Calculated properties

compound  space group  case  theory  remark  result  experimental value
ordered Mg0.2Cd0.4Hg0.4Se  Imm2  -  PBEsol  doubtful: it relaxed to a cell whose proportions differ from the given one's by over 8%  calculated band-gap energy 0.11 eV  -
LaPtSn  F-43m  -  PBEsol  -  volume per atom 26.1 Å³/atom  LaPtSn (Pnma): volume = 23.63 Å³/atom (diffraction)
Zr3CrAl2C2  P3m1  lattice parameters set to Ta3CrAl2C2 values  HSEsol  -  calculated band-gap energy 0.00 eV  -
GeSe2  P41212  -  rev-vdW-DF2  -  E_form -0.16 eV/atom  GeSe2 (P21/c): formation enthalpy = -102 kJ/mol (by combustion calorimetry in fluorine)
Mn2OsSi  F-43m  on the lattice of Mn2FeSi  OFR2  -  magnetization M 0.51 μB/atom  -
Nb4B2TiSe  P-6m2  -  MACE-MPA-0 (machine-learned potential)  without LO-TO splitting  top zone-centre optical mode 490 1/cm  -
Ti4TaC5  I4/m  at a pressure of 5 GPa  LDA  -  volume per atom 9.7 Å³/atom  -
Pb5SnS5Te  P3m1  -0.5% biaxial strain in the (0001) plane  HSE06  -  calculated band-gap energy 0.33 eV  -
PbHg2Te3  P-3m1  -  MACE-MPA-0 (machine-learned potential)  -  elastic stiffness coefficient c11 50.72 GPa; elastic stiffness coefficient c12 38.08 GPa; elastic stiffness coefficient c13 33.11 GPa; elastic stiffness coefficient c33 55.88 GPa; elastic stiffness coefficient c44 4.94 GPa  -
PTlF6  R-3  -  HSE06  -  calculated band-gap energy 7.23 eV  -
ordered In0.6Al0.4As0.8Sb0.2  R3m  -  SevenNet-l3i5 (machine-learned potential)  -  volume per atom 28.6 Å³/atom  -
Pt3Ag5  R-3m  -  r2SCAN+rVV10  -  calculated band-gap energy 0.00 eV  -
Ti10TaNb  C2/m  +2.4% biaxial strain in the (001) plane  r2SCAN+rVV10  -  volume per atom 17.4 Å³/atom  -
LaRu2SiP  I4mm  -  r2SCAN  -  volume per atom 17.4 Å³/atom  -
CrTi3P4  P2/m  -  PBEsol  not the ground state  E_form -1.02 eV/atom  -
ZnGeAs2  Fdd2  lattice parameters set to CdGeAs2 values  r2SCAN  -  calculated band-gap energy 0.00 eV  unstrained ZnGeAs2 (I-42d): band gap = 1.15 eV
LaZrO2  R-3m  -  SevenNet-l3i5 (machine-learned potential)  -  E_form -2.56 eV/atom  -
CoGaB2O6  R-3  ferromagnetic (10-10) planes stacked antiferromagnetically  HSE06  -  calculated band-gap energy 4.26 eV  -
cubic ScPb2TaO6  Fm-3m  -  MVS  -  m_h* (harmonic average over directions) 0.466 mₑ  -
Ru3Co4Sn2  P-3m1  -  PBEsol  not the ground state  density 10.62 g/cm3; mean nearest-neighbour (NN) spacing 2.437 Å; unit-cell parameter a 4.231 Å; length of lattice vector c 7.832 Å; average Ru-site bond length (14 nearest neighbors) 2.798 Å  -
CsKMoOF5  Imm2  under biaxial strain of -2% in the (010) plane  r2SCAN  -  magnetization M 0.11 μB/atom  -
C14H4S12  P-1  -  evGW@r2SCAN  -  calculated direct band gap 3.156 eV  -
Sr2CuFeO3Se  P4/nmm  -  PBEsol  -  density of electronic states g(E) within roughly 0.4 eV on either side of the Fermi level 0.390 states/eV per atom; spin polarization P close to the Fermi level -63.48 %; largest local magnetic moment (spin contribution) 3.402 μ_B  ordered moment = 4.07 μB (for Fe, 1.5 K, neutron powder diffraction)
K2CaPbBr6  Fm-3m  -  DSH  -  absorption edge at α = 10 μm⁻¹ 6.083 eV; spectral reflectance at 589 nm 7.040 %; refractive index n (λ = 589 nm) 1.722; extinction coefficient k at 589 nm 0.000; refractive index n (λ = 193 nm) 2.667; extinction coefficient k at 193 nm 0.425  -
AlBNAs  P3m1  lattice parameters set to AlBNP values  r2SCAN  -  density of electronic states g(E) within roughly 0.4 eV on either side of the Fermi level 0.145 states/eV per atom  -
ordered Hf0.8Ti0.2SeTe  P3m1  -  rev-vdW-DF2  -  volume per atom 26.7 Å³/atom  -
HfTiSi  P4/nmm  -  PET-MAD-S 1.6 (machine-learned potential)  -  elastic stiffness coefficient c44 68.84 GPa; Poisson's ratio (Hill) 0.295  -
In2HfBr5I  I4mm  -  r2SCAN+rVV10  -  density 5.127 g/cm3; mean nearest-neighbour (NN) spacing 2.797 Å; unit-cell parameter a 7.348 Å; length of lattice vector c 11.21 Å; average In-site bond length (14 nearest neighbors) 3.866 Å  -
MoAgCl6  R-3  +2% uniaxial strain along [1-100]  r2SCAN  -  density of electronic states g(E) within roughly 0.2 eV on either side of the Fermi level 0.441 states/eV per atom; spin polarization P close to the Fermi level 100 %; largest local magnetic moment (spin contribution) 0.864 μ_B; strain energy 0.105 meV/atom; longitudinal stress in uniaxial tension (+) or compression (−) 0.355 GPa  -
Nb3VAu2  P1  -  LDA  -  density of electronic states g(E) within roughly 0.2 eV on either side of the Fermi level 0.690 states/eV per atom  -
TiAlO3  R-3  -  r2SCAN  -  E_form -3.23 eV/atom  -
Co4PtFe  Pmm2  -  HSE06  -  magnetization M 1.88 μB/atom  -